Computed values

1. L10 CoPt (P4/mmm): r²SCAN mean atomic volume 13.3 Å3/atom [experiment: volume 13.34 Å³/atom (diffraction)]
2. tetragonal In₂PN (I4̄2d): HSEsol net magnetization 0.00 μ_B/atom